Computed values

According to MACE-MPA-0 (machine-learned potential), TaNO (space group C2/m) (-1.6% biaxial strain in the (100) plane) has an E_strain of 6.896 meV/atom and an avg. in-plane stress (+ = tension) of -4.957 GPa.
According to Stillinger-Weber (force field), trigonal zinc(II) sulfide (space group P3m1) (biaxial ε∥ = -2%, (101̄0) plane) has an E_strain of 5.720 meV/atom and an avg. in-plane stress (+ = tension) of -2.548 GPa.
According to SCAN, tetragonal GeRh₂SiSr (space group I4mm) has a DOS near EF (about ±0.2 eV) of 0.274 states/eV per atom.
When FeF2 (P42/mnm) is measured, the ordered moment is 4 μB (for Fe, 23 K). According to TM, FeF2 (space group I4/mmm) has a largest atomic spin magnetic moment of 3.650 μB.
Measurements on Si0.5Ge0.5 (alloy, amorphous) find an optical gap of 1.43 eV (film, hydrogenated a-Si,Ge:H, about 50 at.% Ge, magnetron sputtered, Tauc plot). At the evGW0@r2SCAN level, hexagonal GeSi (space group P6̄m2) (+1.5% (101̄0) biaxial strain, out-of-plane dimension fixed) shows a theoretical bandgap of 0.89 eV.
According to GW (G0W0@r2SCAN), monoclinic Bi₂CuLiSe₄ (space group P2/m) has a theoretical bandgap of 0.16 eV.
At the r2SCAN level, Hf2WSi2Ge (space group Cmmm) shows a cell volume per atom of 16.5 Å³/atom.
According to r2SCAN, rhombohedral Ga₂In₅PSb₆ (space group R3m) (biaxial ε∥ = +2%, (0001) plane) has an E_strain of 7.677 meV/atom and an avg. in-plane stress (+ = tension) of 1.885 GPa.
According to PET-OMat-S (machine-learned potential), rhombohedral RbRhS₂ (space group R3̄m) has an E_f of -0.72 eV per atom.
According to r2SCAN, orthorhombic Nb₂S₈VW (space group Cmmm) has a magnetic moment per atom of 0.15 μB per atom.
At the MACE-MPA-0 (machine-learned potential) level, Sn3Hg3Se5Te (space group P3m1) shows a lowest optical phonon frequency at Γ (imaginary shown as negative) of -36.01 cm-1.
According to r2SCAN, tetragonal Al₃Cu₄Ta (space group P4/mmm) (remark: doubtful) has a crystal density of 8.058 g/cm^3, a mean NN distance of 2.549 Å, a length of lattice vector a of 2.894 Å and an average nearest-neighbor distance at the 14-coordinate Cu site of 2.762 Å.
Measurements on unstrained CuCN2 (Cmcm) find a volume of 10.86 Å³/atom (diffraction). According to TM, rhombohedral copper(II) cyanamide (space group R3̄m) (uniaxially strained by -4.5% along [0001]) has a cell volume per atom of 10.0 Å³/atom.
In experiments on unstrained PtTi (Pm-3m), the volume is 16.26 Å³/atom (diffraction). At the MEAM (force field) level, alpha-PtTi (uniaxially strained by +4.5% along [010]) shows a cell volume per atom of 16.0 Å³/atom.
According to SevenNet-l3i5 (machine-learned potential), In2Al4As5P (space group P3m1) (on the lattice of Ga2Al4As5P) has a stiffness matrix element C44 of 18.72 GPa, a Poisson's ratio νH in the Hill approximation of 0.365, a longitudinal acoustic velocity (polycrystalline average) of 5.062 km s⁻¹, a transverse elastic wave velocity in the polycrystal of 2.336 km s⁻¹ and a Debye temperature ΘD from the average sound velocity of 275.1 K.
At the LDA level, monoclinic AlGaS₂ (space group Cm) (remark: doubtful: it includes the strain energy of another functional's geometry) shows an E_f of -0.85 eV per atom.